Simulation summary

Al3GaSbPAs2 (#38) by hybrid DFT (HSE06) -> harmonic mean of the directional hole effective masses 0.203 m0, VRH shear modulus G 42.94 GPa, Young's modulus E in the Hill approximation 107.5 GPa, mixing energy relative to GaAl3P2As2 and GaAl3Sb2As2 in the Amm2 structure 14.58 meV/atom, VRH Poisson's ratio 0.252, Vickers hardness predicted by an empirical model 6.484 GPa
InIr2Ti (#139), Hf atom occupying a Ti lattice site (HfTi), x_Hf = 20% by TPSS -> N(E) within ~0.4 eV of E_F 0.298 states/eV per atom
NiCo2Al12 (#12) by PET-OMat-S (machine-learned potential) -> VRH shear modulus G 52.58 GPa, Young's modulus E in the Hill approximation 133.7 GPa, highest zone-center phonon frequency of the computed cell 375.8 1/cm, VRH Poisson's ratio 0.272, longitudinal sound velocity v_l (polycrystalline) 6.771 km s⁻¹, polycrystalline transverse sound velocity 3.791 km s⁻¹
Ta2CN (#36), (1 1 0) facet, 4.1 Å thick film by mBEEF -> workfunction 3.05 eV
W2TaS6 (#8) by OFR2 -> N(E) within ~0.4 eV of E_F 0.288 states/eV per atom
RuTi3 (#225), (1 1 0) facet, 8.8 Å thick film by BEEF-vdW (remark: doubtful) -> workfunction 4.29 eV
Sc8As3PTe3 (R-3m) by hybrid DFT (HSE06) -> N(E) within ~0.4 eV of E_F 0.423 states/eV per atom
NiFeBaP2 (#44), Eu atom occupying a Ba lattice site (EuBa), site fraction 1/6 by hybrid DFT (HSE06) (remark: doubtful: it includes the strain energy of another functional's geometry) -> energy of substitution 0.21 eV
Al3Rh2Ni (#164), neutral missing Rh atom (VRh), 36-atom supercell by DFT (r2SCAN) -> average outward displacement of the defect's nearest neighbors -0.083 Å, displacement d_max of the most displaced host atom 0.092 Å
silicon dioxide (#9), Br atom occupying an O lattice site (BrO) (site 2 of 4), site fraction 1/24 by r2SCAN+D3(BJ)-ATM -> energy of substitution 6.15 eV
TaFeSr2O6 (#14), (0 1 0) facet, 5.6 Å thick film by PBEsol+DMFT (remark: not the ground state) -> maximum dynamically screened moment of a d shell in the paramagnetic state 4.658 Bohr magnetons, instantaneous d-shell moment (maximum over sites) 4.691 Bohr magnetons
Fe4MnB2P (#69), Te atom occupying a P lattice site (TeP), site fraction 1/4 by DFT-PBEsol -> energy of substitution 3.49 eV
Li2BrI (Cm), (010) surface, 8.6 Å film by HISS -> calculated band gap 5.93 eV
InAl3PAs3 (Pmm2), neutral As-on-P antisite, 32-atom cell, from the pure elements by PET-MAD-S 1.6+D3(BJ) (machine-learned potential) -> formation energy E_f 0.17 eV
PdSrSb (#194), neutral native Sb interstitial (Sb_i), pure-element reservoirs, 24-atom supercell by MACE-MPA-0 (machine-learned potential) -> formation energy E_f 1.02 eV
InAu2Ni (#123), neutral Ni-on-In antisite (NiIn), 32-atom supercell by optPBE-vdW -> N(E) within ~0.4 eV of E_F 0.525 states/eV per atom
NiRu4V3 (#139), (1 0 0) facet, 10.5 Å thick film by DFT (r2SCAN) -> calculated band gap 0.00 eV
ZnHgMg2S4 (#121) by DFT-PBEsol -> formation energy from the elements -0.96 eV atom⁻¹
CuGePS (R3m) by rev-vdW-DF2 -> N(E) within ~0.4 eV of E_F 0.146 states/eV per atom
Co3Si (#194), Cr atom occupying a Co lattice site (CrCo), site fraction 1/18 by DFT-PBEsol -> energy of substitution 0.19 eV
InRh2Ta2 (#139), (0 0 1) facet, 8.4 Å thick film by DFT-PBEsol -> surface energy σ 3.75 J/m²
Zr5ScN6 (#12), (0 1 0) facet, 14.5 Å thick film by HISS (remark: doubtful: it includes the strain energy of another functional's geometry) -> surface energy σ 3.14 J/m²
6R-tantalum diselenide, Co atom occupying a Ta lattice site (CoTa) (site 2 of 2), site fraction 1/8 by rVV10 -> N(E) within ~0.4 eV of E_F 0.426 states/eV per atom
AgPd2Te4 (#227), Na atom occupying an Ag lattice site (NaAg), site fraction 1/8 by SG4 (remark: doubtful) -> energy of substitution -0.48 eV
CdZn2Se3 (P31m), (10-10) surface, 6.1 Å film by hybrid DFT (HSE06) -> average nearest-neighbor distance 2.449 Å, film thickness measured between the outermost atomic centers 4.310 Å, minimum interatomic distance 2.389 Å
kagome-staircase nickel orthovanadate by hybrid DFT (HSE06) -> calculated width of the largest electronic gap close to E_F 3.679 eV, calculated HOMO-LUMO energy gap ΔE_HL 3.679 eV, largest single-site spin moment (m_max) 1.734 Bohr magnetons; vs measured: band gap = 2.29 eV (Kagome staircase, single crystal, 300 K, optical absorption), ordered moment = 2.4 μB (single crystal, for Ni, 0.1 K, single-crystal neutron diffraction)
Pd3Cs2S4 (#69), (1 1 0) facet, 8.1 Å thick film by DFT-PBEsol -> surface energy σ 0.84 J/m²
Zn2La3Sr (#123), Al atom occupying a Zn lattice site (AlZn), site fraction 1/8 by PET-OMat-S (machine-learned potential) -> energy of substitution -0.13 eV
PtIrBa6 (#148) by hybrid DFT (HSE06) (remark: doubtful: it includes the strain energy of another functional's geometry) -> formation energy from the elements -0.37 eV atom⁻¹
PdNi4Co (#123) by DFT (r2SCAN) -> average volume per atom 11.4 Å^3/atom
V5CrC4 (Cm) by PET-OMat-S (machine-learned potential) -> formation energy from the elements -0.46 eV atom⁻¹
Pb8Se3Te2S3 (#10) by DFT-PBEsol -> 589 nm reflectivity 59.97 %, extinction coefficient κ (λ = 589 nm) 3.371, refractive index at 193 nm 1.171, extinction coefficient κ (λ = 193 nm) 1.455